First-principles data

crystal	symmetry	theory	calculated Eg [eV]	experimental value
Ti2NbFe2NiAs3	I-4m2	HSE	1.3	-
Tl2AgGa3Al4S12	P21, monoclinic	HSE	3.6	-
O3-NaScO2	R-3m, rhombohedral	DD-r²SCANH	7.3	-
Sr3SnSe2S2	Cm	G0W0 with spin-orbit coupling	1.4	-
BeIrSbS2	Pca21, orthorhombic	r²SCAN+rVV10	1.7	-
scandium tantalum oxide ScTaO4	I-4m2, tetragonal	DD-RSH-CAM with spin-orbit coupling	5.5	-
cadmium zinc telluride Cd7ZnTe8	F-43m, cubic	HSE	1.6	-
mercury beryllium telluride HgBeTe2	I-42d, tetragonal	HSE	1.8	-
Tl2Ca2Pb2Mg3Ge4S16	I-42d	HSE	3.2	-
lead magnesium selenide Pb4MgSe5	I4/m, tetragonal	HSE	1.3	-
magnesium bismuth antimonide Mg3BiSb5	I212121, orthorhombic	HSE	1.2	-
potassium iron oxide KFeO2	Pna21, orthorhombic	r²SCAN+U	3.6	-
zinc scandium oxide ZnSc2O4	Fd-3m, cubic	HSE	4.9	-
AgCuZnSiTe4	I-4	HSE	1.6	-
lithium indium phosphide Li3InP2	P42/nmc, tetragonal	HSE	1.8	Li3InP2 (I41/acd): band gap 1.99 eV (powder, UV-Vis reflectance)
GaAl4As5	R3m	HSE	1.9	-
CsTe2O6	R-3m	HSE	1.6	band gap 1.36 eV (powder, diffuse reflectance)
BaCaSn2Te2O12	P312, trigonal	HSE	4.6	-
cesium thallium gallium telluride Cs2TlGaTe4	C2/c, monoclinic	HSE	1.4	-
Li4Mg4Pt2Au2In3Al	Cmm2, orthorhombic	r²SCAN	0.0	-
Lu2Ge2O7	C2/m	HSE	5.8	-
WSiP3	P3m1, trigonal	HSE	0.7	-
Ca2CuZn2AsP2	P63mc	HSE	0.9	-
ScHf4Ir3Pt2Sn2Bi2Te	Imm2, orthorhombic	HSE	0.7	-